Computed values

We ran DFT-PBE on CoNi3Si4 in Pm (+1% uniaxial strain along [010]) and found that its unit-cell edge length a is 5.173 angstrom, its unit-cell parameter b is 3.287 angstrom, its unit cell dimension c is 5.696 angstrom, its theoretical density is 5.955 g/cm3, its ⟨dNN⟩ is 2.278 angstrom and its minimum distance from Co to its nearest neighbors is 2.263 angstrom. We ran DFT-PBEsol on Mn2 Nb2 Sc1 Ta1 in Imm2 (-3% isotropic strain within the (001) plane) and found that its unit-cell edge length a is 4.942 angstrom, its unit-cell parameter b is 5.222 angstrom, its unit cell dimension c is 7.222 angstrom, its theoretical density is 9.294 g/cm3, its ⟨dNN⟩ is 2.647 angstrom and its minimum distance from Nb to its nearest neighbors is 2.546 angstrom. We ran DFT-PBE on Hf2Ti2C3N in R3m and found that its unit-cell edge length a is 3.176 angstrom, its unit cell dimension c is 30.88 angstrom, its theoretical density is 9.282 g/cm3, its ⟨dNN⟩ is 2.215 angstrom, its minimum distance from Ti to its nearest neighbors is 2.155 angstrom and its maximum first-shell bond length around titanium is 2.252 angstrom. We ran DFT-PBE on InGa3P4 in R3m and found that its unit-cell edge length a is 3.971 angstrom, its unit cell dimension c is 39.04 angstrom, its theoretical density is 4.185 g/cm3, its ⟨dNN⟩ is 2.401 angstrom, its minimum distance from P to its nearest neighbors is 2.373 angstrom and its maximum first-shell bond length around phosphorus is 2.570 angstrom. We ran PBE+D3(BJ) on Co1 Cu1 Sb6 in Pmn21 and found that its unit-cell edge length a is 4.018 angstrom, its unit-cell parameter b is 8.235 angstrom, its unit cell dimension c is 10.88 angstrom, its theoretical density is 7.866 g/cm3, its ⟨dNN⟩ is 2.625 angstrom and its minimum distance from Co to its nearest neighbors is 2.603 angstrom. When Co9 Ga4 Tb3 in Pm-3m is calculated with DFT-PBE, the unit-cell edge length a is 6.133 angstrom. When Cd2 S3 Se2 Zn3 in R3m (-1.6% isotropic strain within the (0001) plane) is calculated with DFT (LDA), the unit-cell edge length a is 3.887 angstrom, the unit cell dimension c is 49.42 angstrom, the theoretical density is 5.202 g/cm3, the ⟨dNN⟩ is 2.383 angstrom, the minimum distance from Zn to its nearest neighbors is 2.277 angstrom and the maximum first-shell bond length around zinc is 2.412 angstrom. When Si5 Sn1 in P2/m is calculated with DFT-PBE, the unit-cell edge length a is 5.651 angstrom, the unit-cell parameter b is 3.994 angstrom, the unit cell dimension c is 12.01 angstrom, the theoretical density is 3.176 g/cm3, the ⟨dNN⟩ is 2.407 angstrom and the β angle of the conventional unit cell is 90.20 degrees. When Al2 Fe13 Mn2 Sm2 in C2/m is calculated with DFT-PBE, the unit-cell edge length a is 9.641 angstrom, the unit-cell parameter b is 8.408 angstrom, the unit cell dimension c is 6.424 angstrom and the β angle of the conventional unit cell is 100.7 degrees. We ran DFT-PBE on chalcopyrite CuAlTe2 and found that its unit-cell edge length a is 6.100 angstrom, its unit cell dimension c is 12.11 angstrom, its theoretical density is 5.097 g/cm3 and its ⟨dNN⟩ is 2.622 angstrom. Experiment gives it a = 5.976, c = 11.8 Å (chalcopyrite, 298 K) and a density of 5.5 g/cm³ (chalcopyrite). We ran DFT-PBEsol on an isolated sheet of Nb1 Te4 W1 (uniaxially strained in-plane by +3%, normal to a shortest lattice vector) and found that its unit-cell edge length a is 3.489 angstrom, its unit-cell parameter b is 6.295 angstrom, its ⟨dNN⟩ is 2.734 angstrom, its thickness d from the bottommost to the topmost atom is 3.809 angstrom, its minimum distance from W to its nearest neighbors is 2.725 angstrom and its maximum first-shell bond length around tungsten is 2.732 angstrom. We ran DFT-PBE on Ge3C in R3m and found that its unit-cell edge length a is 3.667 angstrom, its unit cell dimension c is 18.44 angstrom, its theoretical density is 5.332 g/cm3 and its ⟨dNN⟩ is 2.149 angstrom. We ran DFT-PBEsol on ZrNb4C2N3 in R3m (-1.6% biaxial strain in the (0001) plane) and found that its unit-cell edge length a is 3.093 angstrom, its unit cell dimension c is 39.16 angstrom, its theoretical density is 8.124 g/cm3, its ⟨dNN⟩ is 2.189 angstrom, its minimum distance from Nb to its nearest neighbors is 2.164 angstrom and its maximum first-shell bond length around niobium is 2.238 angstrom. We ran DFT-PBEsol on Al3 Zn2 in C2/m (+1% isotropic strain within the (100) plane) and found that its unit-cell edge length a is 9.184 angstrom, its unit-cell parameter b is 2.832 angstrom, its unit cell dimension c is 6.969 angstrom, its theoretical density is 4.488 g/cm3, its ⟨dNN⟩ is 2.764 angstrom and its minimum distance from Al to its nearest neighbors is 2.760 angstrom. When Ag4 Cr3 Ni1 O8 in P2/m is calculated with PBE+U, the unit-cell edge length a is 5.320 angstrom, the unit-cell parameter b is 5.993 angstrom, the unit cell dimension c is 6.251 angstrom and the β angle of the conventional unit cell is 109.9 degrees. When paraelectric LiNbO3 in R-3c (under 1.5 GPa) is calculated with DFT-PBEsol, the unit-cell edge length a is 5.167 angstrom, the unit cell dimension c is 13.61 angstrom, the theoretical density is 4.682 g/cm3, the ⟨dNN⟩ is 1.957 angstrom, the minimum distance from O to its nearest neighbors is 1.952 angstrom and the maximum first-shell bond length around oxygen is 1.977 angstrom. When LiNbO3 (R-3c) at ambient pressure is measured, a = 5.138, c = 13.499 Å (diffraction). When LiNbO3 (R3c) at ambient pressure is measured, the density is 4.7 g/cm³ (single crystal, Li-deficient). We ran DFT-PBEsol on Ba3 O9 Sn1 Ti2 in Pmm2 and found that its unit-cell edge length a is 4.021 angstrom, its unit-cell parameter b is 12.01 angstrom, its unit cell dimension c is 4.086 angstrom, its theoretical density is 6.484 g/cm3 and its ⟨dNN⟩ is 2.113 angstrom. When Br1 In1 in Cmcm (under 3 GPa) is calculated with DFT (r2SCAN), the unit-cell edge length a is 4.401 angstrom, the unit-cell parameter b is 11.89 angstrom, the unit cell dimension c is 4.414 angstrom, the theoretical density is 5.601 g/cm3, the ⟨dNN⟩ is 2.953 angstrom and the minimum distance from Br to its nearest neighbors is 2.953 angstrom. Experiment gives Br1 In1 (Cmcm) a = 4.46, b = 12.39, c = 4.73 Å (diffraction, on the paper's own axes). Experiment gives Br1 In1 (orthorhombic, Cmcm) at ambient pressure a density of 4.96 g/cm³. When ordered Ta0.5Nb0.5N in C2/m is calculated with DFT (r2SCAN), the unit-cell edge length a is 10.34 angstrom, the unit-cell parameter b is 3.106 angstrom, the unit cell dimension c is 5.452 angstrom, the theoretical density is 11.59 g/cm3, the ⟨dNN⟩ is 2.140 angstrom and the β angle of the conventional unit cell is 98.61 degrees. We ran DFT-PBEsol on Cr3B4 in Immm (+4.5% biaxial strain in the (100) plane) and found that its unit-cell edge length a is 2.807 angstrom, its unit-cell parameter b is 3.055 angstrom, its unit cell dimension c is 13.52 angstrom, its theoretical density is 5.707 g/cm3, its ⟨dNN⟩ is 1.966 angstrom and its minimum distance from B to its nearest neighbors is 1.789 angstrom. In the lab, Cr3B4 (Immm) shows a = 2.949, b = 2.992 Å (powder, X-ray diffraction, on the paper's own axes). In the lab, unstrained Cr3B4 (Immm) shows a density of 5.76 g/cm³ (theoretical density). When Ti4Si3Ge in P2/m is calculated with DFT-PBE, the unit-cell edge length a is 4.364 angstrom, the unit-cell parameter b is 3.653 angstrom, the unit cell dimension c is 7.589 angstrom, the theoretical density is 4.796 g/cm3, the ⟨dNN⟩ is 2.619 angstrom and the β angle of the conventional unit cell is 94.48 degrees. When Ge1 O8 Si1 Ti2 in Immm (+0.5% isotropic strain within the (001) plane) is calculated with DFT (r2SCAN), the unit-cell edge length a is 5.716 angstrom, the unit-cell parameter b is 6.338 angstrom, the unit cell dimension c is 6.337 angstrom, the theoretical density is 4.694 g/cm3, the ⟨dNN⟩ is 1.849 angstrom and the minimum distance from Ge to its nearest neighbors is 1.885 angstrom. When Au9 Hg1 Sn2 in C2 (+2% isotropic strain within the (001) plane) is calculated with DFT (r2SCAN), the unit-cell edge length a is 9.267 angstrom, the unit-cell parameter b is 5.324 angstrom, the unit cell dimension c is 9.714 angstrom, the theoretical density is 16.02 g/cm3, the ⟨dNN⟩ is 2.857 angstrom and the minimum distance from Sn to its nearest neighbors is 2.850 angstrom. We ran DFT (r2SCAN) on W3MoGeSi7 in Cm and found that its unit-cell edge length a is 8.485 angstrom, its unit-cell parameter b is 3.226 angstrom, its unit cell dimension c is 12.47 angstrom, its theoretical density is 9.313 g/cm3, its ⟨dNN⟩ is 2.592 angstrom and its β angle of the conventional unit cell is 106.7 degrees.